DFT results

## anatase (TiO2)
rev-vdW-DF2 results
average volume per atom: 11 Å3/atom
experimental value: volume = 11.37 Å³/atom (298 K, diffraction)

## paramelaconite (Cu4O3), structure from r2SCAN relaxation
TASK results
computed direct band gap: 0.70 eV
experimental value: Cu4O3 (paramelaconite, I41/amd): smallest direct gap = 1.37 eV (film, 300 K, UV-Vis-NIR transmission and reflectance)

## hexagonal perovskite Ba5Ta4O15, structure from r2SCAN relaxation
HISS results
computed bandgap energy: 5.2 eV
experimental value: band gap = 4.5 eV (powder, diffuse reflectance)

## La3S4 (space group I-43d)
r2SCAN results
elastic stiffness coefficient c33: 110 GPa
elastic stiffness coefficient c44: 28.5 GPa
elastic stiffness coefficient c66: 28.5 GPa